compound, space group, case, functional, remark, result, observed
BaGa2GeSe6, P1, -, r²SCANh, -, formation enthalpy -1.02 eV per atom, -
tetragonal BeCdGe2Sb4, I-4, (100) facet, r²SCAN, -, surface energy 0.67 J m-2, -
trigonal PbMn2O6, P-31m, -, HSE06, the magnetic order is undecided, total magnetic moment per atom 0.00 μB per atom, -
Cr3Te4, C2/m, (20-1) surface, r²SCAN, -, work function Φ 4.75 eV, "Cr3Te4 (C2/m): work function 5.49 eV (film, 7 nm, synchrotron photoemission)"
Pr3Cu4Sn4, Immm, -, "phonons alone in r²SCAN, at 300 K", -, r2SCAN electron mean free path at 300 K 14.7 nm, -
orthorhombic AgTaWO6, Ima2, -, TASK, -, computed band gap 3.35 eV, -
PbInIO6, P312, -, HSE06, -, computed minimum direct band gap 3.42 eV; computed band gap with SOC 2.93 eV, -
orthorhombic Pr3GaTe2, Fddd, (102) facet, r²SCAN+rVV10, -, surface energy 0.87 J m-2, -